Crystal & Space group & System & Functional & Remark & Result & experiment \\
\hline
defect chalcopyrite CdGa2Te4 & - & - & r2SCAN+D3(BJ) & - & atomic volume 32.0 Å3/atom & volume 31.32 Å³/atom (diffraction) \\
Ni2AuIn3 & Cccm & at 2.5 GPa & PBEsol & - & mean density of states in a window of roughly ±0.4 eV centred on EF 0.437 states/eV per atom & - \\
Zr2TaNbS4Se4 & - & free-standing 2D crystal & r2SCAN & doubtful & mean density of states in a window of roughly ±0.2 eV centred on EF 0.465 states/eV per atom & - \\
MoMn & Cmmm & -0.5% [100] uniaxial strain & PBEsol & - & length of lattice vector a 3.055 Å; cell parameter along the b axis 4.238 Å; length of lattice vector c 4.077 Å; mass density 9.493 g cm⁻³; average nearest-neighbour interatomic distance 2.547 Å; d_min(Mn–first shell) 2.547 Å & - \\
Ge2Bi2Te5 & Cm & - & r2SCAN & - & length of lattice vector a 13.78 Å; cell parameter along the b axis 6.174 Å; length of lattice vector c 9.723 Å; mass density 6.632 g cm⁻³; average nearest-neighbour interatomic distance 2.846 Å; cell angle beta (conventional cell) 133.3 deg & Ge2Bi2Te5 (trigonal, P-3m1): density 7.28 g/cm³ (87 K, from X-ray cell) \\
TaMoSe2Te2 & P-6m2 & - & PBEsol & - & mean density of states in a window of roughly ±0.2 eV centred on EF 0.845 states/eV per atom & - \\
rock-salt ZnO & - & +1.5% equibiaxial strain in (001) & PBE+D3(BJ) & - & E(ε) − E(0) 2.940 meV atom⁻¹; half-trace of the in-plane stress tensor (compression negative) 3.091 GPa & - \\
Li2TaNbO6 & C2 & +2.4% [010] uniaxial strain & PBEsol & - & directional harmonic mean hole mass ⟨1/mh*⟩⁻¹ 1.450 m_0; E(ε) − E(0) 3.166 meV atom⁻¹; longitudinal stress in uniaxial tension (+) or compression (−) 3.960 GPa & - \\
Ta2Nb3C5 & Immm & -0.75% uniaxial strain along [100] & r2SCAN & - & atomic volume 11.2 Å3/atom & - \\
GaAlAsSb & R3m & +2% biaxial strain parallel to (0001), zero out-of-plane strain & SCAN & - & calculated VBM–CBM gap 0.00 eV & - \\
In4P2AsSb & Pmm2 & - & SevenNet-l3i5 (machine-learned potential) & - & formation energy from the elements -0.18 eV atom⁻¹ & - \\
LuInO3 & R-3 & - & PBEsol0 & - & calculated VBM–CBM gap 5.00 eV & - \\
RhCo3 & P-6m2 & +1.2% uniaxial strain along [0001] & PBEsol & - & atomic volume 11.4 Å3/atom & - \\
PbZn3Se2Te2 & Cm & +2.4% biaxial strain parallel to (010), zero out-of-plane strain & HSE06@PBE & - & calculated VBM–CBM gap 1.50 eV & - \\
LuAgSSe & I41md & - & r2SCAN & - & formation energy from the elements -1.42 eV atom⁻¹ & - \\
Ta2O5 & Cm & - & HSE06@PBE & - & calculated VBM–CBM gap 4.98 eV & Ta2O5 (phase not stated): band gap 4.0 eV (n-type) \\
AlZrTaC3 & C2/c & - & PBE & - & atomic volume 11.4 Å3/atom & - \\
ordered AlSe0.625S0.375 & Pm & +1.6% equibiaxial strain in (001) & HSE06@PBE & - & calculated minimum direct energy gap 1.786 eV & - \\
NaLiTaNbO6 & R3 & - & PBEsol & - & length of lattice vector a 5.326 Å; length of lattice vector c 13.74 Å; mass density 5.900 g cm⁻³; average nearest-neighbour interatomic distance 1.968 Å & - \\
ordered Mg0.5Zn0.5O & R-3m & - & PBE & - & Hill shear modulus 74.73 GPa; VRH-averaged elastic modulus E 193.5 GPa; energy difference ΔE with respect to the Pmn21 phase 45.42 meV atom⁻¹ & - \\
AgLiCl2 & R-3m & -1% [0001] uniaxial strain & MACE-MPA-0+D3(BJ) (machine-learned potential) & without LO-TO splitting & maximum zone-center phonon frequency (no LO-TO splitting) 290 1/cm & - \\
NbMo3S6Se2 & Pm & - & r2SCAN+D3(BJ) & - & atomic volume 18.8 Å3/atom & - \\
TaVO4 & Cmmm & same cell size and shape as TaNbO4 & r2SCAN+rVV10 & - & mean density of states in a window of roughly ±0.2 eV centred on EF 0.249 states/eV per atom; spin polarization around the Fermi energy 96.16 %; highest spin magnetic moment among all atomic sites 1.839 μB & - \\
SiAs2O7 & P63/m & - & PBEsol & - & atomic volume 13.0 Å3/atom & - \\
C54 TiSi2 & Fddd & +0.75% [100] uniaxial strain & MACE-MPA-0 (machine-learned potential) & - & atomic volume 14.1 Å3/atom & unstrained TiSi2 (Fddd): volume 14.14 Å³/atom (diffraction) \\
Pt3LiPd & Cm & - & LDA & - & calculated VBM–CBM gap 0.00 eV & - \\
W3NbSi8 & P2/m & - & PET-OMAD-S (machine-learned potential) & - & atomic volume 13.6 Å3/atom & - \\
CaMnPb & P4/nmm & - & PET-OMat-S (machine-learned potential) & not the ground state & Hill shear modulus 23.95 GPa; VRH-averaged elastic modulus E 60.07 GPa; second-order elastic constant C11 73.74 GPa; second-order elastic constant C12 16.57 GPa; second-order elastic constant C13 31.20 GPa; second-order elastic constant C33 61.37 GPa & - \\
NbW2Ga6 & C222 & same cell size and shape as NbW2Al6 & PBE & - & mean density of states in a window of roughly ±0.2 eV centred on EF 0.661 states/eV per atom & - \\
FePd & R-3m & - & PBEsol & - & mean density of states in a window of roughly ±0.2 eV centred on EF 0.848 states/eV per atom; average Fermi velocity 3.932 10⁵ m/s; spin polarization around the Fermi energy -66.78 %; highest spin magnetic moment among all atomic sites 2.922 μB & FePd (P4/mmm): ordered moment 2.9 μB (for Fe, neutron diffraction) \\
Co9Pt2Pd & P4/mmm & - & revTPSS & - & net magnetization 1.46 μB per atom & - \\
KTiPBr & R3m & - & PBEsol & - & net magnetization 0.25 μB per atom & - \\